Calculated properties

r2SCAN run on NiV (P4/nmm) finished: V/N = 11.8 Å3/atom
r2SCAN run on sodium stannate (C2/c) finished: V/N = 14.6 Å3/atom
r2SCAN run on BiAg5F8 (C2/m) finished: Debye temperature from elastic wave velocities = 127.6 K
PBEsol run on TiAg (Cmme), constrained to the MgTi lattice finished: electron-phonon interaction constant lambda = 1.015, conduction-electron mean free path at 300 K = 4.580 nm
LDA run on PtAlSn (F-43m) finished: frequency of the lowest Γ-point optical mode (negative values denote imaginary frequencies) = 168.6 1/cm
MGGAC run on AlBAs2 (P-4m2) finished: computed bandgap energy = 1.32 eV
HSE06 run on K2FBr (R-3m) finished: computed min. direct gap = 5.314 eV
HSEsol run on CdLiNaO2 (C2/m) finished: computed bandgap energy = 2.45 eV
PBEsol run on ruthenium monosilicide (Immm) finished: frequency of the lowest Γ-point optical mode (negative values denote imaginary frequencies) = 180.4 1/cm
PBEsol run on TiHfNi (Fmmm) (remark: without LO-TO splitting) finished: maximum zone-center phonon frequency (no LO-TO splitting) = 263 1/cm
BLYP run on Ga5MgO8 (F-43m) finished: density of states within about 0.4 eV of the Fermi energy = 0.087 states/eV per atom
r2SCAN+rVV10 run on paramontroseite vanadium dioxide, biaxial ε∥ = +1.2%, (010) plane finished: V/N = 10.5 Å3/atom; vs measured: unstrained VO2 (Pnma): volume 11.21 Å³/atom (diffraction)
HISS run on cobalt metaborate (C2/c) (remark: not the ground state; doubtful: the run may have ended in a false, metastable or unconverged electronic or spin state) finished: frequency of the lowest Γ-point optical mode (negative values denote imaginary frequencies) = -819.1 1/cm
r2SCAN run on Pb5S2Se3 (I4/mmm) finished: harmonic average of the effective mass of holes over crystal directions = 0.143 m_0
PET-OMat-S (machine-learned potential) run on TaBaN2 (R-3m) finished: frequency of the lowest Γ-point optical mode (negative values denote imaginary frequencies) = 34.00 1/cm
WC run on ScBr2I (P63/mmc) (remark: doubtful: it includes the strain energy of another functional's geometry) finished: formation energy per atom = -1.32 eV per atom